{"formula": "Zr8Au4Zn3Hg", "sg": "Immm", "xc": "MVS", "calculated band gap [eV]": 0.00}
{"formula": "Zr2Ni12Si7", "sg": "P-3", "case": "under biaxial strain of -3.6% in the (11-20) plane", "xc": "r2SCAN meta-GGA", "cell parameter along the c axis [Å]": 3.417, "density [g cm⁻³]": 7.270, "average nearest-neighbor distance [Å]": 2.281, "shortest Ni–neighbor distance in the first coordination shell [Å]": 2.199, "maximum distance from Ni to its first-shell neighbors [Å]": 2.783, "(11-20) out-of-plane strain [%]": 3.756}
{"formula": "TlGaSeTe", "sg": "P-6m2", "xc": "TPSS", "remark": "doubtful: it includes the strain energy of another functional's geometry", "ΔEf [eV per atom]": -0.21}
{"formula": "HfCoIn5", "sg": "P4/mmm", "xc": "DFT (PBEsol)", "calculated band gap [eV]": 0.00}
{"formula": "C16H10ZnN4O2", "sg": "P-1", "case": "at 3 GPa", "xc": "r2SCAN+D3(BJ)", "cell volume per atom [Å³ per atom]": 8.6}
{"formula": "ZrTi2N3", "sg": "I4/mmm", "case": "-2.25% [110] uniaxial strain", "xc": "MVS", "near-Fermi-level density of states (DOS, window half-width ≈ 0.2 eV) [states/eV per atom]": 0.370}
{"formula": "Cs2InCl5", "sg": "P4/mmm", "case": "+0.5% [100] uniaxial strain", "xc": "HSE06 hybrid DFT", "cell volume per atom [Å³ per atom]": 37.5}
{"formula": "MnO", "sg": "Cm", "xc": "SCAN", "net magnetic moment μ [μB per atom]": 0.00}
{"formula": "Ti6InSn", "sg": "Pm-3", "xc": "r2SCAN meta-GGA", "near-Fermi-level density of states (DOS, window half-width ≈ 0.2 eV) [states/eV per atom]": 1.457}
{"formula": "Fe2Co3Pd4", "sg": "C2/m", "xc": "optPBE-vdW", "near-Fermi-level density of states (DOS, window half-width ≈ 0.2 eV) [states/eV per atom]": 0.927, "spin polarization P close to the Fermi level [%]": -71.45, "maximum atom-resolved spin moment [μB]": 2.866}
{"formula": "Ti2ZnN MAX phase", "case": "under biaxial strain of +2% in the (0001) plane", "xc": "r2SCAN meta-GGA", "a [Å]": 3.069, "cell parameter along the c axis [Å]": 13.19, "density [g cm⁻³]": 5.409, "average nearest-neighbor distance [Å]": 2.272, "shortest N–neighbor distance in the first coordination shell [Å]": 2.091, "maximum distance from N to its first-shell neighbors [Å]": 2.091}
{"formula": "C9H5N", "sg": "P-1", "case": "under biaxial strain of -1.5% in the (001) plane", "xc": "r2SCAN+D3(BJ)", "a [Å]": 3.701, "lattice parameter b [Å]": 8.663, "cell parameter along the c axis [Å]": 10.24, "density [g cm⁻³]": 1.323, "average nearest-neighbor distance [Å]": 1.147, "shortest H–neighbor distance in the first coordination shell [Å]": 1.080}
{"formula": "C6H8B2O4", "sg": "P-1", "xc": "HSE06+D3", "a [Å]": 4.912, "lattice parameter b [Å]": 5.272, "cell parameter along the c axis [Å]": 7.264, "density [g cm⁻³]": 1.538, "average nearest-neighbor distance [Å]": 1.102, "shortest B–neighbor distance in the first coordination shell [Å]": 1.364, "experimental value": "a = 4.989, b = 5.305, c = 7.368 Å (293 K, X-ray diffraction, on the paper's own axes)"}
{"formula": "C8H6Se2", "sg": "P2_1/c", "case": "lattice parameters set to C8H6S2 values", "xc": "r2SCAN+D3(BJ)-ATM", "calculated minimum direct band gap [eV]": 2.508}
{"formula": "Mo2FeGaN", "sg": "P4/mmm", "case": "lattice parameters set to Cr2FeGaN values", "xc": "r2SCAN meta-GGA", "remark": "doubtful: a control may not isolate what it is meant to, or may not be quite as described", "near-Fermi-level density of states (DOS, window half-width ≈ 0.2 eV) [states/eV per atom]": 0.449, "spin polarization P close to the Fermi level [%]": -11.15, "shear modulus (VRH average) [GPa]": 136.7, "E_VRH [GPa]": 351.9, "elastic constant C11 [GPa]": 674.9, "elastic constant C12 [GPa]": 139.8}
{"formula": "TaAu2", "sg": "Immm", "xc": "DFT (PBEsol)", "transverse sound velocity vt of the polycrystalline aggregate [km s⁻¹]": 1.920, "θD^el [K]": 251.0}